[PBEsol] NbTaCN(010) slab [Pmm2], 11.0 Å thick film: avg. NN distance r_NN = 2.141 Å, slab thickness between the outermost nuclei = 9.096 Å, shortest interatomic distance = 2.056 Å
[PBEsol] InSb [Pmmn], (010) surface, 14.6 Å film: work function = 4.30 eV [lab value: InSb (F-43m): work function = 4.77 eV (300 K, photoelectric emission)]
[PBE] ScYN2 [Pmmn]: calculated highest occupied to lowest unoccupied eigenvalue gap = 0.062 eV
[CHGNet 0.3.0 (machine-learned potential)] Hf2NiFeO6 [R3]: bulk modulus K = 128 GPa
[PBEsol] NbScLiNa3N4 [Pm]: mean atomic volume = 15.4 Å³/atom
[PBEsol] Cd8Te6SeS [F-43m]: mean atomic volume = 32.2 Å³/atom
[HSE06+D3(BJ)] Zr2O2TeS [P21], N atom occupying a S lattice site (N_{S}), on 1 of 4 sublattice sites: calculated largest gap near E_F = 1.733 eV, calculated highest occupied to lowest unoccupied eigenvalue gap = 0.137 eV, total spin magnetic moment of the cell = 1 μ_B, largest single-site spin moment (m_max) = 0.222 μ_B
[PBE+D3(BJ)] Zn8Cd8SbSe11Te4 [Fmm2] (remark: doubtful): largest single-site spin moment (m_max) = 0.003 μ_B
[PBE] TiWCP [P-6m2], neutral C vacancy, 32-atom cell: average outward displacement of the defect's nearest neighbors = 0.025 Å, maximum host-atom displacement = 0.080 Å
[HSE06] NbFeBa2O6 [P4/mmm], F atom occupying an O lattice site (F_{O}) (next to 2 Fe), 16.7% F-doped (remark: not the ground state): total spin magnetic moment of the cell = 4.123 μ_B, largest single-site spin moment (m_max) = 3.778 μ_B
[r2SCAN] ZnMg5O6(010) slab [Cmmm], 6.3 Å thick film: E_vac − E_VBM = 4.52 eV
[MACE-MPA-0 (machine-learned potential)] ilmenite FeTiO3: mean atomic volume = 11.1 Å³/atom [lab value: volume = 10.53 Å³/atom (diffraction)]
[HSE06] LiRbO [P63/mmc], Ni atom occupying a Li lattice site (Ni_{Li}), on 1 of 8 sublattice sites: calculated largest gap near E_F = 2.117 eV, calculated highest occupied to lowest unoccupied eigenvalue gap = 0.000 eV, total spin magnetic moment of the cell = 1 μ_B, largest single-site spin moment (m_max) = 0.861 μ_B
[PBE] HfGeO4 [Cmmm], In atom occupying a Ge lattice site (In_{Ge}), on 1 of 4 sublattice sites: substitution energy E_sub = 1.39 eV
[PBE] Co2Pr2I [P63/mmc]: density of electronic states g(E) within roughly 0.4 eV on either side of the Fermi level = 2.699 states/eV per atom, spin polarization P close to the Fermi level = 75.96 %, largest single-site spin moment (m_max) = 2.219 μ_B
[PW91] Ti2Hf(11-20) slab [P-6m2], 4.7 Å thick film: work function = 3.16 eV
[PBE] ZnHg2Te3 [Imm2]: bulk modulus K = 37 GPa
[LDA] Si2N2O [Cmc21], (010) surface, 11.0 Å film: calculated electronic band gap = 3.41 eV
[PBE] SrH2(110) slab [Fm-3m], 10.4 Å thick film: slab thickness between the outermost nuclei = 8.237 Å, shortest interatomic distance = 2.422 Å
[PET-OMAD-S (machine-learned potential)] Pd2ScNa [P4/mmm] (remark: without LO-TO splitting): ω_max(Γ) = 245 cm-1
[PBEsol] Sn3Si5C4Ge4 [P3m1], neutral vacant Ge site (Va_{Ge}) (site 4 of 4), 48-atom supercell: density of electronic states g(E) within roughly 0.4 eV on either side of the Fermi level = 0.125 states/eV per atom
[r²SCAN+rVV10] orthorhombic InAgS2(110) slab, 10.6 Å thick film: γ_surf = 0.66 J/m^2
[MACE-MPA-0 (machine-learned potential)] AgTe3 [Im-3m]: longitudinal wave velocity of the polycrystalline aggregate = 3.224 km s⁻¹, polycrystalline shear wave velocity = 1.661 km s⁻¹, Debye temperature (elastic) = 180.3 K
[PBEsol] In6TeSe3S2, 2D slab (remark: doubtful): E_vac − E_VBM = 6.13 eV